According to r2SCAN, W2MoSi6 (C222) (-2.4% biaxial strain in the (100) plane) has a total energy per atom referenced to zero strain of 28.03 meV atom⁻¹ and an average in-plane stress (σ_xx + σ_yy)/2 (tensile > 0) of -14.72 GPa.
According to PBEsol+D3, Cd2SnGeO6 (R3) has an electron band mass of 0.18 mₑ.
According to GW (G₀W₀@PBE), Ga2 In2 S1 Se3 (P3m1, #156) (0.5 GPa) has a theoretical energy gap of 1.40 eV.
According to MACE-MPA-0 (machine-learned potential), Al1 In3 N7 Sc3 (Cm, #8) ((001) biaxial strain, ε = +2%) has a volume per atom of 12.1 Å3/atom.
According to rigid-ion Morse (force field), ordered Sn0.25Ge0.75O2 (Immm, #71) (ε_[010] = +1.2%, uniaxial) has a volume per atom of 10.1 Å3/atom.
According to Stillinger-Weber (force field), Hg4 S1 Se2 Te1 (P3m1, #156) has a bulk modulus B of 51 GPa.
At the LDA level, L10 MnGa (P4/mmm, #123) ((001) biaxial strain, ε = +1.5%) shows a magnetic moment of 1.26 Bohr magnetons per atom.
At the r2SCAN+rVV10 level, Pt1 S5 Se1 Sn2 (Cm, #8) ((100) biaxial strain, ε = +1%) shows a theoretical energy gap of 1.05 eV.
At the PBE level, Bi1 O6 Sc1 Sn2 (Imm2, #44) (6 GPa) shows an electron band mass of 0.74 mₑ.
According to PBEsol, N1 Nb1 O1 (I4_1md, #109) (ε_[110] = +1%, uniaxial) has a theoretical energy gap of 1.02 eV. Experimentally, N1 Nb1 O1 (P21/c) has a band gap of 2.1 eV (film).
At the PET-OMat-S (machine-learned potential) level, C2 Hf1 N3 Ta4 (R3m, #160) (8 GPa) shows a volume per atom of 10.9 Å3/atom.
According to r2SCAN, PbSnF4 (C2221) (-2% biaxial strain in the (010) plane) has a first-shell Sn bond distance (max.) of 2.259 angstrom and a (010) out-of-plane strain of 0.460 %.
According to r2SCAN, Nb5Mn5Si6 (P31m) (at 6 GPa) (remark: doubtful) has a volume per atom of 14.2 Å3/atom.
According to PBEsol, ordered Sn0.25Ge0.75 (R3m, #160) (ε_[0001] = +1%, uniaxial) has a theoretical energy gap of 0.00 eV.
At the AM05 level, Hf1 N2 W1 (P-6, #174) shows an electronic DOS in a window of about ±0.4 eV centered on the Fermi energy of 0.157 states/eV per atom.
At the PBE level, Fe1 Ge1 Mn1 (P6_3/mmc, #194) shows an electronic DOS in a window of about ±0.2 eV centered on the Fermi energy of 0.719 states/eV per atom, a DOS spin polarization near E_F of 2.44 % and a largest on-site spin moment of 2.334 μ_B.
At the PBEsol+D3(BJ) level, Ag2AlGaSe4 (I-4) shows a formation enthalpy of -0.42 eV atom⁻¹.
At the revPBE level, Ag4CuAl5 (P-6m2) shows an electronic DOS in a window of about ±0.2 eV centered on the Fermi energy of 0.260 states/eV per atom.
According to PBE, Fe1 Mn1 Ni1 Pt1 (Pmm2, #25) (-1.5% (001) biaxial strain, out-of-plane dimension fixed) has an electronic DOS in a window of about ±0.4 eV centered on the Fermi energy of 0.979 states/eV per atom, a largest on-site spin moment of 3.432 μ_B, a total energy per atom referenced to zero strain of 8.001 meV atom⁻¹ and an average in-plane stress (σ_xx + σ_yy)/2 (tensile > 0) of -6.352 GPa.
At the PBEsol level, Al1 Mo6 Pt1 (Pm-3, #200) (ε_[001] = +1%, uniaxial) shows a total energy per atom referenced to zero strain of 1.981 meV atom⁻¹ and a uniaxial stress (tension positive) of 4.362 GPa.
According to PBE+U, Cr2 F9 Rb3 (P6_3/mmc, #194) has a formation enthalpy of -3.10 eV atom⁻¹.
At the PBE level, Cl1 Mn2 Sb1 (P-6m2, #187) shows a density of 4.944 g/cc, an average nearest-neighbor distance of 2.776 angstrom, a unit-cell edge length a of 3.998 angstrom, a c of 6.480 angstrom and an average nearest-neighbor distance at the 6-coordinate Sb site of 2.728 angstrom.
According to PBE0, Al3 O6 Sc1 (R3, #146) has a theoretical lowest direct bandgap of 7.941 eV.
According to r2SCAN+D3(BJ), tin(IV) selenide (Ibam, #72) has an electron band mass of 0.51 mₑ. Measurements on SnSe2 (trigonal, P-3m1) find an electron mass of 2.9 m_e (density-of-states).
According to LDA, a sheet of TaSe2 (remark: without LO-TO splitting) has a top zone-centre optical mode of 271 cm^-1.
According to GFN1-xTB (tight binding), 33R-carborundum (ε_[0001] = -0.8%, uniaxial) has a theoretical energy gap of 2.24 eV. As measured, unstrained SiC (33R, R3m) has a band gap of 3.0 eV.
At the PBE level, anti-Ruddlesden-Popper Sr4Sb2O (I4/mmm) shows a lowest optical-branch frequency at the BZ center (negative for an imaginary mode) of -46.15 cm^-1.
According to PBE, Hf1 Ni1 Si2 (Pmma, #51) has a formation enthalpy of -0.48 eV atom⁻¹.
According to PBE+D3(BJ), Mo1 S3 Se1 W1 (P3m1, #156) has a volume per atom of 17.9 Å3/atom.
According to MACE-MPA-0 (machine-learned potential), Co3 Mn1 (P6_3/mmc, #194) has a formation enthalpy of 0.01 eV atom⁻¹.
According to PBEsol, Cd6S3Se2Te (Cm) has a unit-cell edge length a of 15.74 angstrom, a lattice parameter b of 4.269 angstrom, a c of 10.14 angstrom, a density of 5.336 g/cc, an average nearest-neighbor distance of 2.569 angstrom and a lattice angle β of the conventional cell of 105.4 °.
At the PET-OMat-S (machine-learned potential) level, Al1 Ga1 N1 P1 (P3m1, #156) (6 GPa) shows a volume per atom of 15.1 Å3/atom.